Compound; Space group; Case; experiment; Theory; Remark; Result
cubic Pt3In7; Im-3m, #229; indium-site silver (4-fold site), 1 in 28; -; GGA-PBEsol; doubtful; density of states within about 0.4 eV of the Fermi energy 0.276 states/eV per atom
trigonal InGa2AsSb2; P3m1, #156; -; -; r²SCAN; doubtful: it includes the strain energy of another functional's geometry; formation energy from the elements -0.23 eV/atom
ZrGe2SiO8; Pm; -; -; CHGNet 0.3.0 (machine-learned potential); doubtful: the cell and its end members may not have kept one structure; ΔE_mix vs. P2/m Ge3SiO8 and P2/m Zr3SiO8 20.75 meV atom⁻¹
hexagonal Pd2BiSb; P-6m2, #187; (11-20) slab, 8.4 Å film; -; r2SCAN+rVV10; doubtful: it includes the strain energy of another functional's geometry; surface energy 0.95 J m⁻²
rhombohedral CdSiN2; R3m, #160; nitrogen-site sulfur (4-fold site), 1 in 14; -; PBE+D3; doubtful: it includes the strain energy of another functional's geometry; substitution energy 1.10 eV
orthorhombic NiSi; Pmmn, #59; (1 0 0) slab, 8.9 Å film; -; GGA-PBEsol; -; surface energy 1.80 J m⁻²
Mg3Zn4CdS8; Pm; -; -; GGA-PBE; doubtful: it includes the strain energy of another functional's geometry; ΔE_mix vs. Pm Mg3Zn5S8 and Pm Mg3Cd5S8 5.372 meV atom⁻¹
rhombohedral ZnSiCS; R3m, #160; freestanding sheet, 1 layer; -; PBE+D4; -; calculated Eg 0.00 eV
trigonal ordered Cd0.5Zn0.5O; P3m1, #156; (11-20) slab, 5.2 Å film; -; PBE+D4; -; calculated direct band gap 1.151 eV
tetragonal ordered Cd0.5Hg0.5Te; P-4m2, #115; -; -; PBE+D4; -; ΔE_mix vs. F-43m HgTe and F-43m CdTe 3.497 meV atom⁻¹
Zn2SSe; R3m; Ga substituting for Zn (next to 3 S and 1 Se), 1 in 14; -; DFT-LDA; doubtful: the moment doesn't fit the electron count, so bands are partly filled on this k-mesh; "total magnetic moment per cell 0.778 μ_B; largest single-site spin moment (m_max) 0.212 μ_B"
MnP-type IrSi; Pnma; (100) surface, 8.4 Å film; IrSi (Pnma): work function 5.08 eV (photoemission in UHV); GGA-PBEsol; -; work function φ 5.07 eV
tetragonal NaAu2; I41/amd, #141; neutral gold antisite on the sodium site, under -0.5% of biaxial strain in the (001) plane, 24-atom cell; -; revPBE; -; density of states within about 0.4 eV of the Fermi energy 0.264 states/eV per atom
trigonal ordered In0.5Ga1.5BP3; P3m1, #156; gallium-site silicon (site 2 of 3), 1 in 9; -; GGA-PBEsol; -; calculated gap between the highest occupied and lowest unoccupied levels 0.000 eV
monoclinic Si6GeC3Sn2; Cm, #8; -; -; GGA-PBE; -; formation energy from the elements 0.36 eV/atom
rock-salt SnSe; Fm-3m; (001) surface, 6.0 Å film; SnSe (orthorhombic (GeS-type, Pnma)): ionisation energy 4.92 eV ((100) face, XPS secondary cut-off); SCAN; -; E_vac − E_VBM 4.28 eV
NbMo5; Cmmm; -; -; GGA-PBE; -; density of states within about 0.2 eV of the Fermi energy 0.556 states/eV per atom
monoclinic WMo2S6; Cm, #8; freestanding sheet, 2 layers; -; PBE+D3(BJ); doubtful; E_vac − E_VBM 5.36 eV
cubic AgSe; F-43m, #216; (1 1 0) slab, 10.5 Å film; -; GGA-PBE; -; work function φ 5.79 eV
monoclinic Sn3SiGe2C6; Cm, #8; -; -; GGA-PBE; -; "mean Si–neighbor distance (4 nearest neighbors) 1.956 Å; mean Ge–neighbor distance (4 nearest neighbors) 2.065 Å"
beta-tin Si; -; (0 0 1) slab, 16.5 Å film; Si (Fd-3m): surface energy 1.23 J/m² ({111} implied); revPBE; doubtful: it includes the strain energy of another functional's geometry; surface energy 0.96 J m⁻²
tetragonal Bi2O2Te; I4/mmm, #139; (1 0 1) slab, 7.6 Å film; -; r²SCAN; -; E_vac − E_VBM 4.33 eV
monoclinic ordered Bi2S1.5Te1.5; Cm, #8; freestanding sheet, 1 layer; -; DFT-LDA; -; formation energy from the elements -0.21 eV/atom
tetragonal ordered Ge0.5Si0.5O2; P-421m, #113; -; -; HSE; -; calculated Eg 4.62 eV